Calculated properties

Sr$_{2}$CdPBi in P4/mmm, tetragonal by r²SCAN -> density of states within about 0.2 eV of the Fermi level 0.213 states/eV per atom
ordered W$_{0.5}$Mo$_{0.5}$Pd$_{2}$ in P4/mmm, tetragonal by GGA-PBEsol -> density of states within about 0.2 eV of the Fermi level 0.748 states/eV per atom
HfTaVN$_{3}$ in P3m1, trigonal, at the lattice parameters of HfTaNbN$_{3}$ by LDA -> density of states within about 0.2 eV of the Fermi level 0.633 states/eV per atom
CaCo$_{2}$As$_{2}$ in I4/mmm, tetragonal by LDA -> density of states within about 0.2 eV of the Fermi level 0.668 states/eV per atom, spin polarisation near the Fermi level 3.30 %, largest spin moment on one atom 0.575 μB [observed: ordered moment = 0.37 μB (for Co, 10 K, saturation magnetisation)]
A-type terbium sesquioxide by GGA-PBEsol -> density of states within about 0.2 eV of the Fermi level 2.561 states/eV per atom, spin polarisation near the Fermi level -100 %, largest spin moment on one atom 5.813 μB
Fe$_{2}$PtPd$_{3}$Ni$_{2}$ in Pmmm, orthorhombic by GGA-PBEsol -> density of states within about 0.2 eV of the Fermi level 0.887 states/eV per atom, spin polarisation near the Fermi level -63.37 %, largest spin moment on one atom 3.118 μB
Ti$_{4}$GaSn in P-6m2, hexagonal by LAK -> density of states within about 0.2 eV of the Fermi level 0.857 states/eV per atom
cubic perovskite BaFeO$_{3}$, ε = +2.4% along [001], all other strain components zero by TPSS -> density of states within about 0.2 eV of the Fermi level 0.234 states/eV per atom, spin polarisation near the Fermi level -10.65 %, largest spin moment on one atom 2.998 μB